With PW91, we obtain for ordered GeS0.5Se0.5 (P2_1/m, #11) a theoretical direct band gap of 1.065 eV. Experimentally, GeS0.5Se0.5 (alloy, Pnma) has a smallest direct gap of 1.38 eV (polarised absorption and photoreflectance). With HSE06@PBE, we obtain for BaPbZr2O6 (barium lead zirconium oxide) (P4/mmm, #123) a theoretical direct band gap of 4.927 eV.